B3NO6 in P1, No. 1, start: HSE06
functional: G₀W₀@HSE06
smallest direct quasiparticle gap from G0W0 on top of HSE06: 5.98 eV
Eg^dir − Eg (HSE06+G0W0): 0.02 eV

Er2Al3N5 in Pmn21
functional: r²SCAN
crystal density: 6.79 g/cm³
energy relative to competing phases: 52 meV per atom

AlBO3 in P21/c
functional: derived from r2SCAN and from diffusion Monte Carlo on cohesion (with LDA's fixed nodes)
DMC atomization energy per unit volume: 0.851 eV/Å³

Ta2O2N in P-6c2, No. 188
functional: r²SCAN
atomic volume: 11.7 Å3/atom

PdGa2O3 in C2/m, No. 12
functional: r²SCAN
atomic volume: 11.4 Å3/atom

MnSiO3 in R-3, No. 148, (2-1-13) slab
functional: r2SCAN+U
surface energy σ: 0.90 J/m²

Cu2SnPS4F in P21
functional: r2SCAN+rVV10
crystal density: 4.22 g/cm³
energy relative to competing phases: 30 meV per atom
cohesive energy: 3.88 eV per atom

MgSc2ZrO6 in Ibca, No. 73
functional: r²SCAN
crystal density: 4.21 g/cm³
energy relative to competing phases: 34 meV per atom
cohesive energy: 6.86 eV per atom

Ti2MoCr in P4/nmm, No. 129
functional: r²SCAN
remark: the magnetic order is undecided
magnetic moment per atom: 0.00 Bohr magnetons per atom

CdGa6GeAs8 in F-43m, No. 216
functional: r²SCAN
E_form: -0.33 eV per atom

MoGe2 in Pnma
functional: r²SCAN
atomic volume: 15.7 Å3/atom
measured: volume = 15.65 Å³/atom (diffraction)

γ-Si3N4 in Fd-3m
functional: derived from r2SCAN and from diffusion Monte Carlo on cohesion (with LDA's fixed nodes)
DMC atomization energy per unit volume: 0.715 eV/Å³

MoNi3As3 in Amm2
functional: r2SCAN+rVV10
E_form: -0.27 eV per atom

NbP2Se7 in Cmce, No. 64
functional: r2SCAN+rVV10
crystal density: 4.52 g/cm³
energy relative to competing phases: 22 meV per atom
cohesive energy: 3.61 eV per atom

CuNiS4 in P2_1/c, No. 14
functional: r²SCAN
elastic shear modulus: 54 GPa
Young's modulus (Y): 135 GPa

Li2Co2NiRh3 in P-6m2, No. 187
functional: GGA-PBEsol
E_form: 0.00 eV per atom